Ag2CdZn3AlGaS8 (P1) was studied in r²SCAN, where its cell volume per atom equals 21 Å³/atom.

Within r2SCAN+rVV10, rhombohedral Sn₂HfS₆ (R3̄) (under 0.5 GPa) is found to have a cell volume per atom of 23 Å³/atom.

Within HISS, Ba5La (P4/mmm) (remark: doubtful: it relaxed to a cell whose proportions differ from the given one's by over 8%) is found to have a cell volume per atom of 63 Å³/atom.

Within PBEsol, NiAs-type platinum monobismuthide (P6₃/mmc) is found to have a cell volume per atom of 23 Å³/atom. Experiment gives it a volume of 22.13 Å³/atom (diffraction).

Within PBEsol, tetragonal ZnPdYSi₂ (I4̄m2) is found to have a cell volume per atom of 16 Å³/atom.

Within PBEsol, rhombohedral InScN₂ (R3̄m) (under 6 GPa) is found to have a cell volume per atom of 11 Å³/atom.

Within PBEsol, orthorhombic Cu₃Co₆NbTa₂ (Immm) is found to have a cell volume per atom of 12 Å³/atom.

Within PET-OMat-S (machine-learned potential), SrCaSe6 (P-4) is found to have a cell volume per atom of 26 Å³/atom.

tetragonal VYS₄ (I4₁/a) was studied in HSE06, where its cell volume per atom equals 22 Å³/atom.

MgZnSe2 (P-4m2) (at 3 GPa) was studied in PET-OMat-S (machine-learned potential), where its cell volume per atom equals 24 Å³/atom.

Within HSEsol, tetragonal AgPt₂Ti (I4/mmm) is found to have a cell volume per atom of 15 Å³/atom.

cubic Ir₄YCa (F4̄3m) was studied in PBEsol, where its cell volume per atom equals 17 Å³/atom.

Al2SeS (R3m) was studied in PET-OMAD-S (machine-learned potential), where its cell volume per atom equals 20 Å³/atom.

Within PET-OMat-S (machine-learned potential), rhombohedral cadmium carbodiimide (R3̄m) is found to have a cell volume per atom of 14 Å³/atom. When it is measured, the volume is 13.10 Å³/atom (diffraction).

Within r2SCAN+D3(BJ), orthorhombic CdSiPAs (I2₁2₁2₁) is found to have a cell volume per atom of 22 Å³/atom.

Within HSEsol, tetragonal ZnLiZr₂Sc₈ (I4/mmm) is found to have a cell volume per atom of 22 Å³/atom.

Within TM, half-Heusler IrNbGe (F4̄3m) (uniaxial strain ε = +3% along [111]) is found to have a cell volume per atom of 18 Å³/atom. Experimentally, unstrained IrNbGe (Pnma) has a volume of 15.52 Å³/atom (diffraction).

Within HSE06, tetragonal PtFeP (P4/nmm) is found to have a cell volume per atom of 12 Å³/atom.

monoclinic LaCN₂I (P2₁/m) was studied in PBEsol, where its cell volume per atom equals 18 Å³/atom.

tetragonal In₂Pd (I4/mcm) ((100)-plane biaxial strain: +0.8%) was studied in PBEsol, where its cell volume per atom equals 20 Å³/atom.

Pb4CdS5 (R-3m) was studied in HSE06, where its cell volume per atom equals 25 Å³/atom.

CSi3 (P-3m1) was studied in LDA, where its cell volume per atom equals 14 Å³/atom.

Within HSE06+D3, rhombohedral Ca₂AsPS₆ (R3) is found to have a cell volume per atom of 25 Å³/atom.

Within HSE06, CaGeF6 (Fm-3m) is found to have a cell volume per atom of 17 Å³/atom.